DFT results

## SnGe2Te3 (space group Cm)
GGA-PBE results
cell volume per atom: 30.3 Å³/atom

## monoclinic ReMoS2Se2 (space group Pm, monoclinic), (001)-plane biaxial strain: -1.2%
PBE+D3(BJ) results
cell volume per atom: 18.2 Å³/atom

## Mg2SiO4 (space group P-3m1), started as P-3m1
GGA-PBEsol results
cell volume per atom: 10.5 Å³/atom
experiment: Mg2SiO4 (Pnma): volume = 10.33 Å³/atom (298 K, diffraction)

## MnFeCo3Ni3 (space group R-3m)
PET-OMat-S (machine-learned potential) results
cell volume per atom: 11.1 Å³/atom

## MoSTe (space group P-3m1)
PBE+D3(BJ) results
cell volume per atom: 20.6 Å³/atom

## monoclinic ScYN2 (space group C2/m, monoclinic), +1.6% uniaxial strain parallel to [100]
PW91 results
cell volume per atom: 13.3 Å³/atom

## rhombohedral HfZrPb2O6 (space group R3m, rhombohedral), +1.6% uniaxial strain parallel to [0001]
r²SCAN results
cell volume per atom: 14.6 Å³/atom

## tetragonal BiYSbO4Br (space group I4/mmm, tetragonal)
GGA-PBEsol results
cell volume per atom: 16.4 Å³/atom

## hexagonal V2CO (space group P-6m2, hexagonal)
SevenNet-0 (machine-learned potential) results
remark: doubtful: it relaxed to a cell whose proportions differ from the given one's by over 8%
cell volume per atom: 10.4 Å³/atom

## trigonal Ti2ZrSr3O9 (space group P-3m1, trigonal), (11-20)-plane biaxial strain: +0.75%
GGA-PBEsol results
cell volume per atom: 12.7 Å³/atom

## monoclinic Ni3Co2Cu (space group C2/m, monoclinic)
MACE-MPA-0 (machine-learned potential) results
cell volume per atom: 11.1 Å³/atom

## monoclinic Ni2Co3Si10 (space group C2/m, monoclinic), -2% uniaxial strain parallel to [001]
GGA-PBE results
cell volume per atom: 12.9 Å³/atom

## hexagonal AlSc2As3 (space group P-6m2, hexagonal)
GGA-PBEsol results
cell volume per atom: 19.7 Å³/atom

## trigonal CuCo (space group P3m1, trigonal), (0001)-plane biaxial strain: -1%
PET-OMat-S (machine-learned potential) results
cell volume per atom: 11.2 Å³/atom

## tetragonal SnSiC2 (space group P-4m2, tetragonal), (110)-plane biaxial strain: +3%
MACE-MPA-0 (machine-learned potential) results
cell volume per atom: 13.7 Å³/atom

## orthorhombic Ta2SnMgO8 (space group Amm2, orthorhombic)
GGA-PBE results
cell volume per atom: 14.1 Å³/atom

## GeO2 (space group C2221), -2% biaxial strain in the (001) plane
PET-MAD-S 1.6 (machine-learned potential) results
cell volume per atom: 15.6 Å³/atom
experiment: unstrained GeO2 (P42/mnm): volume = 9.26 Å³/atom (diffraction)

## hexagonal Mn3W2Si (space group P63/mmc, hexagonal), -2.4% uniaxial strain parallel to [0001]
MACE-MPA-0 (machine-learned potential) results
cell volume per atom: 12.3 Å³/atom

## rhombohedral NiPdPtFe (space group R3m, rhombohedral), (10-10)-plane biaxial strain: -1%
EAM (force field) results
cell volume per atom: 13.0 Å³/atom

## RuPtNiSi6 (space group Imm2)
RPBE results
cell volume per atom: 15.2 Å³/atom

## TaWSi4 (space group Cmmm)
PET-MAD-S 1.6 (machine-learned potential) results
cell volume per atom: 13.8 Å³/atom

## tetragonal HfSi2 (space group I4/mmm, tetragonal)
GGA-PBE results
cell volume per atom: 16.1 Å³/atom
experiment: HfSi2 (Cmcm): volume = 16.23 Å³/atom (diffraction)

## tetragonal NbHfO4 (space group P-4m2, tetragonal), (001)-plane biaxial strain: +2%
PET-MAD-S 1.6 (machine-learned potential) results
cell volume per atom: 11.1 Å³/atom

## monoclinic Fe2BaGeO6 (space group Cc, monoclinic)
PBE+U results
cell volume per atom: 13.6 Å³/atom

## rhombohedral Al2MgO4 (space group R3m, rhombohedral), (0001)-plane biaxial strain: -1.5%
rigid-ion Morse (force field) results
cell volume per atom: 9.1 Å³/atom
experiment: unstrained Al2MgO4 (Fd-3m): volume = 9.87 Å³/atom (diffraction)

## trigonal AlGa3As4 (space group P3m1, trigonal)
PET-OMat-S (machine-learned potential) results
cell volume per atom: 23.7 Å³/atom

## tetragonal Sc3In5N8 (space group P-42m, tetragonal)
SevenNet-l3i5 (machine-learned potential) results
cell volume per atom: 15.5 Å³/atom

## WO2 (space group Pa-3)
r²SCAN results
cell volume per atom: 10.2 Å³/atom
experiment: WO2 (P21/c): volume = 11.09 Å³/atom (diffraction)

## rhombohedral perovskite AlBiO3, pressure: 2.5 GPa, input structure: R3c
PET-OMAD-S (machine-learned potential) results
cell volume per atom: 10.8 Å³/atom

## rhombohedral MgCdS2 (space group R3m, rhombohedral), (0001)-plane biaxial strain: +1%
AM05 results
cell volume per atom: 24.6 Å³/atom

## hexagonal V4ZrC3 (space group P63/mmc, hexagonal), at a pressure of 5 GPa
PET-OMat-S (machine-learned potential) results
cell volume per atom: 11.2 Å³/atom

## trigonal Zn5Hg3Se8 (space group P3m1, trigonal)
Stillinger-Weber (force field) results
cell volume per atom: 24.6 Å³/atom